{"formula": "α-cesium lead iodide", "xc": "PBEsol+D3", "volume [A^3/atom]": 47.6, "lab value": "CsPbI3 (Pnma): volume = 44.39 Å³/atom (293 K, diffraction)"}
{"formula": "Na2TaNbO6", "sg": "Pmm2", "case": "at 12 GPa", "xc": "rSCAN", "volume [A^3/atom]": 11.8}